DFT results

When gold substituting for indium (Au_{In}) in ZnInGaO₄ (indium gallium zinc oxide) (R3m, rhombohedral) (ordered structure, charge state +2, phonon-carrier scattering neglected, defect concentration 1×10²⁰ cm⁻³, directionally averaged) is calculated with HSE06 (partly with r²SCAN force constants) + T-matrix and Boltzmann transport (remark: the same calculation in r2SCAN missed its lab check on dopants that give free carriers; the defect's scattering is probably a little low; the change in the bonds probably reaches beyond the atoms calculated; the real, disordered material conducts heat much less well), the kL (T = 200 K) is 34.1 W/mK, the kL (T = 400 K) is 15.5 W/mK and the kL (T = 600 K) is 10.1 W/mK.
When tin substituting for hafnium (Sn_{Hf}) in monoclinic hafnium oxide (P2₁/c, monoclinic) (charge state -2, free-carrier scattering neglected, defect concentration 1 × 10²⁰ cm⁻³, directionally averaged) is calculated with r²SCAN + T-matrix and Boltzmann transport (remark: this method missed its lab check on dopants that give free carriers; the defect's scattering is probably a little low; the host's anharmonic force constants fit less well than usual), the kL (T = 200 K) is 16.0 W/mK, the kL (T = 400 K) is 8.32 W/mK and the kL (T = 600 K) is 5.81 W/mK.
We ran PBEsol (partly with r²SCAN force constants) + Boltzmann transport (3- and 4-phonon and isotope scattering) on CdTe (cadmium telluride) (remark: well above measurements, though those samples conduct poorly) and found that its kL (T = 200 K) is 10.5 W/mK, its kL (T = 300 K) is 6.16 W/mK, its kL (T = 400 K) is 4.20 W/mK and its kL (T = 600 K) is 2.39 W/mK. Experimentally, it has a thermal conductivity of 7.5 W/(m K) (300 K).
When silicon substituting for phosphorus (Si_{P}) in zinc-blende boron phosphide ([defect] = 1×10²⁰ cm⁻³, q = -1, ignoring scattering from mobile carriers) is calculated with r²SCAN + T-matrix and Boltzmann transport (remark: this method missed its lab check on dopants that give free carriers; the change in the bonds probably reaches beyond the atoms calculated), the kL (T = 200 K) is 848 W/mK, the kL (T = 400 K) is 299 W/mK and the kL (T = 600 K) is 182 W/mK.
We ran PBEsol (partly with r²SCAN force constants) + T-matrix and Boltzmann transport on lead substituting for aluminum (Pb_{Al}) in AlN (aluminum nitride) (charge state +1, free-carrier scattering neglected, defect concentration 1 × 10²⁰ cm⁻³, directionally averaged) (remark: the same calculation in r2SCAN missed its lab check on dopants that give free carriers; the defect's scattering is probably a little low; from a small supercell, whose images affect the defect strongly) and found that its kL (T = 200 K) is 132 W/mK, its kL (T = 400 K) is 88.9 W/mK and its kL (T = 600 K) is 65.7 W/mK.
When substitutional copper (Cu_{Ge}) in Ge (germanium) ([defect] = 1×10²⁰ cm⁻³, q = -3, ignoring scattering from mobile carriers) is calculated with PBEsol (partly with r²SCAN force constants) + T-matrix and Boltzmann transport (remark: the same calculation in r2SCAN missed its lab check on dopants that give free carriers; from a small supercell, whose images affect the defect strongly; the host's gap nearly or wholly closes in this functional; sensitive to a small gap between the defect's levels), the kL (T = 200 K) is 44.8 W/mK, the kL (T = 400 K) is 24.7 W/mK and the kL (T = 600 K) is 16.9 W/mK.
We ran r²SCAN + T-matrix and Boltzmann transport on substitutional chlorine (Cl_{C}) in diamond (carbon) (1 × 10^20 defects per cm^3, each with charge -1 and 2 unpaired electrons, no phonon scattering by free carriers) (remark: this method missed its lab check on dopants that give free carriers; leaves out scattering by the defect's spin or reorientation) and found that its kL (T = 200 K) is 1160 W/mK, its kL (T = 400 K) is 450 W/mK and its kL (T = 600 K) is 372 W/mK.
We ran HSE06 (partly with r²SCAN force constants) + T-matrix and Boltzmann transport on an interstitial fluorine atom (Fᵢ) in beta-gallium oxide (charge state -1, free-carrier scattering neglected, defect concentration 1 × 10²⁰ cm⁻³, directionally averaged) (remark: the same calculation in r2SCAN missed its lab check on dopants that give free carriers; the defect's scattering is probably a little low) and found that its kL (T = 200 K) is 22.4 W/mK, its kL (T = 400 K) is 10.6 W/mK and its kL (T = 600 K) is 7.12 W/mK.
When nitrogen substituting for oxygen (N_{O}) in sapphire (alumina) (1E20 defects/cm3 of charge +5, N shifted off its lattice site (interstitial-like, adjacent vacancy), no phonon scattering by carriers, direction-averaged) is calculated with PBEsol (partly with r²SCAN force constants) + T-matrix and Boltzmann transport (remark: the same calculation in r2SCAN missed its lab check on dopants that give free carriers; the defect's scattering is probably a little low), the kL (T = 200 K) is 36.9 W/mK, the kL (T = 400 K) is 18.0 W/mK and the kL (T = 600 K) is 12.8 W/mK.
When magnesium substituting for silicon (Mg_{Si}) in zinc-blende silicon carbide ([defect] = 1×10²⁰ cm⁻³, q = -2, ignoring scattering from mobile carriers) is calculated with HSE06 (partly with r²SCAN force constants) + T-matrix and Boltzmann transport (remark: the same calculation in r2SCAN missed its lab check on dopants that give free carriers; the defect's scattering is probably a little low; may not be converged in the phonon mesh), the kL (T = 200 K) is 580 W/mK, the kL (T = 400 K) is 258 W/mK and the kL (T = 600 K) is 171 W/mK.
We ran r²SCAN + T-matrix and Boltzmann transport on silicon substituting for phosphorus (Si_{P}) in GaP (gallium phosphide) ([defect] = 1×10²⁰ cm⁻³, q = -1, ignoring scattering from mobile carriers) (remark: this method missed its lab check on dopants that give free carriers; the defect's scattering is probably a little low) and found that its kL (T = 200 K) is 143 W/mK, its kL (T = 400 K) is 64.6 W/mK and its kL (T = 600 K) is 39.8 W/mK.
We ran r²SCAN + T-matrix and Boltzmann transport on Br on O's site in MgO (Fm-3m) (charge +1, no free-carrier scattering, 1e20 defects/cm³) (remark: this method missed its lab check on dopants that give free carriers; the defect's scattering is probably a little low) and found that its kL (T = 200 K) is 55.0 W/mK, its kL (T = 400 K) is 29.2 W/mK and its kL (T = 600 K) is 19.8 W/mK.
When fluorine substituting for arsenic (F_{As}) in cubic boron arsenide (F4̄3m, cubic) (q = -1, S = 1/2, F relaxed off-site, no electron-phonon scattering, defect density 1e20 cm⁻³) is calculated with HSE06 (partly with r²SCAN force constants) + T-matrix and Boltzmann transport (remark: the same calculation in r2SCAN missed its lab check on dopants that give free carriers; leaves out scattering by the defect's spin or reorientation), the kL (T = 200 K) is 150 W/mK, the kL (T = 400 K) is 91.4 W/mK and the kL (T = 600 K) is 73.3 W/mK.
We ran HSE06 (partly with r²SCAN force constants) + T-matrix and Boltzmann transport on P on Ge's site in rutile GeO2 (P42/mnm) (charge +1, no free-carrier scattering, 1e20 defects/cm³, averaged over directions) (remark: the same calculation in r2SCAN missed its lab check on dopants that give free carriers; the defect's scattering is probably a little low) and found that its kL (T = 200 K) is 76.8 W/mK, its kL (T = 400 K) is 33.1 W/mK and its kL (T = 600 K) is 21.4 W/mK.
When an interstitial phosphorus atom (Pᵢ) in zinc-blende Ge₀.₅Si₀.₅ (ordered structure, +1 charge state, defect concentration 1×10²⁰ cm⁻³, electron-phonon scattering neglected) is calculated with HSE06 (partly with r²SCAN force constants) + T-matrix and Boltzmann transport (remark: the same calculation in r2SCAN missed its lab check on dopants that give free carriers; from a small supercell, whose images affect the defect strongly; the real, disordered material conducts heat much less well; rough, as an atom is too loosely held to be harmonic), the kL (T = 200 K) is 83.4 W/mK, the kL (T = 400 K) is 48.2 W/mK and the kL (T = 600 K) is 35.6 W/mK.
We ran r²SCAN + T-matrix and Boltzmann transport on oxygen substituting for nitrogen (O_{N}) in beta-silicon nitride (-1 charged defects on the threefold-axis N site (2c), 1×10^20 per cm³, phonon scattering by free carriers not included, mean over crystal directions) (remark: this method missed its lab check on dopants that give free carriers; the defect's scattering is probably a little low; this method makes the pure crystal's conductivity far too high) and found that its kL (T = 200 K) is 173 W/mK, its kL (T = 400 K) is 85.4 W/mK and its kL (T = 600 K) is 58.2 W/mK.
When V on Ga's site in zinc-blende GaAs (F-43m) (neutral, 2 unpaired electrons, 1e20 defects/cm³) is calculated with HSE06 (partly with r²SCAN force constants) + T-matrix and Boltzmann transport (remark: the same calculation in r2SCAN missed its lab check; leaves out scattering by the defect's spin or reorientation; from a small supercell, whose images affect the defect strongly), the kL (T = 200 K) is 52.6 W/mK, the kL (T = 400 K) is 27.3 W/mK and the kL (T = 600 K) is 18.1 W/mK.
We ran PBEsol (partly with r²SCAN force constants) + T-matrix and Boltzmann transport on F on P's site in zinc-blende InP (F-43m) (neutral, F relaxed off the site, like an interstitial beside a vacancy, 1e20 defects/cm³) (remark: the same calculation in r2SCAN missed its lab check; rough, as an atom is too loosely held to be harmonic) and found that its kL (T = 200 K) is 16.4 W/mK, its kL (T = 400 K) is 10.1 W/mK and its kL (T = 600 K) is 7.44 W/mK.
When rutile SnO2 (P42/mnm) (averaged over directions) is calculated with r²SCAN + Boltzmann transport (3- and 4-phonon and isotope scattering) (remark: not checked against measurements), the kL (T = 200 K) is 80.3 W/mK, the kL (T = 300 K) is 47.1 W/mK, the kL (T = 400 K) is 33.1 W/mK and the kL (T = 600 K) is 20.7 W/mK. Experimentally, it has a thermal conductivity of 30.3 W/(m K) (ceramic, 311 K, 98% SnO2, bulk density 6.62 g/cm3).
When an interstitial hydrogen atom (Hᵢ) in Si (silicon) ([defect] = 1×10²⁰ cm⁻³, q = -1, ignoring scattering from mobile carriers) is calculated with r²SCAN + T-matrix and Boltzmann transport (remark: this method missed its lab check on dopants that give free carriers), the kL (T = 200 K) is 205 W/mK, the kL (T = 400 K) is 91.1 W/mK and the kL (T = 600 K) is 59.1 W/mK.
We ran PBEsol (partly with r²SCAN force constants) + T-matrix and Boltzmann transport on hydrogen substituting for nitrogen (H_{N}) in InN (indium nitride) (charge state +2, free-carrier scattering neglected, defect concentration 1 × 10²⁰ cm⁻³, directionally averaged) (remark: the same calculation in r2SCAN missed its lab check on dopants that give free carriers; the defect's scattering is probably a little low; the host's gap nearly or wholly closes in this functional; rough, as an atom is too loosely held to be harmonic) and found that its kL (T = 200 K) is 52.6 W/mK, its kL (T = 400 K) is 31.4 W/mK and its kL (T = 600 K) is 23.0 W/mK.
When boron substituting for beryllium (B_{Be}) in wurtzite beryllium oxide (P6₃mc, hexagonal) (charge state +1, free-carrier scattering neglected, defect concentration 1 × 10²⁰ cm⁻³, directionally averaged) is calculated with r²SCAN + T-matrix and Boltzmann transport (remark: this method missed its lab check on dopants that give free carriers; the defect's scattering is probably a little low), the kL (T = 200 K) is 463 W/mK, the kL (T = 400 K) is 180 W/mK and the kL (T = 600 K) is 114 W/mK.
When arsenic substituting for antimony (As_{Sb}) in AlSb (aluminum antimonide) (uncharged defects, concentration 1×10^20 cm^-3) is calculated with r²SCAN + T-matrix and Boltzmann transport (remark: this method missed its lab check), the kL (T = 200 K) is 56.1 W/mK, the kL (T = 400 K) is 29.3 W/mK and the kL (T = 600 K) is 19.5 W/mK.
When germanium substituting for antimony (Ge_{Sb}) in GaSb (gallium antimonide) ([defect] = 1×10²⁰ cm⁻³, q = -1, ignoring scattering from mobile carriers) is calculated with HSE06 (partly with r²SCAN force constants) + T-matrix and Boltzmann transport (remark: the same calculation in r2SCAN missed its lab check on dopants that give free carriers; the defect's scattering is probably a little low), the kL (T = 200 K) is 53.5 W/mK, the kL (T = 400 K) is 26.1 W/mK and the kL (T = 600 K) is 16.6 W/mK.
We ran HSE06 (partly with r²SCAN force constants) + T-matrix and Boltzmann transport on scandium substituting for indium (Sc_{In}) in c-indium oxide (In position of site symmetry C2, charge state 0, defect density 1E20/cm³) (remark: the same calculation in r2SCAN missed its lab check) and found that its kL (T = 200 K) is 20.9 W/mK, its kL (T = 400 K) is 9.05 W/mK and its kL (T = 600 K) is 6.09 W/mK.
When Y on B's site in BN (F-43m) (neutral, 1e20 defects/cm³) is calculated with HSE06 (partly with r²SCAN force constants) + T-matrix and Boltzmann transport (remark: the same calculation in r2SCAN missed its lab check; from a small supercell, whose images affect the defect strongly), the kL (T = 200 K) is 345 W/mK, the kL (T = 400 K) is 273 W/mK and the kL (T = 600 K) is 245 W/mK.
We ran PBEsol (partly with r²SCAN force constants) + T-matrix and Boltzmann transport on tantalum substituting for indium (Ta_{In}) in InAs (indium arsenide) ([defect] = 1×10²⁰ cm⁻³, q = +2, ignoring scattering from mobile carriers) (remark: the same calculation in r2SCAN missed its lab check on dopants that give free carriers; the defect's scattering is probably a little low; the change in the bonds probably reaches beyond the atoms calculated; from a small supercell, whose images affect the defect strongly; the host's gap nearly or wholly closes in this functional) and found that its kL (T = 200 K) is 15.3 W/mK, its kL (T = 400 K) is 8.67 W/mK and its kL (T = 600 K) is 5.96 W/mK.
We ran r²SCAN + Boltzmann transport (3- and 4-phonon and isotope scattering) on cubic aluminum phosphide (remark: only informally compared with measurements) and found that its kL (T = 200 K) is 192 W/mK, its kL (T = 300 K) is 106 W/mK, its kL (T = 400 K) is 72.7 W/mK and its kL (T = 600 K) is 43.6 W/mK. As measured, it has a thermal conductivity of 0.9 W/(cm K) (300 K).
When calcium substituting for gallium (Ca_{Ga}) in GaN (gallium nitride) (charge state -1, free-carrier scattering neglected, defect concentration 1 × 10²⁰ cm⁻³, directionally averaged) is calculated with r²SCAN + T-matrix and Boltzmann transport (remark: this method missed its lab check on dopants that give free carriers; the defect's scattering is probably a little low), the kL (T = 200 K) is 186 W/mK, the kL (T = 400 K) is 105 W/mK and the kL (T = 600 K) is 75.1 W/mK.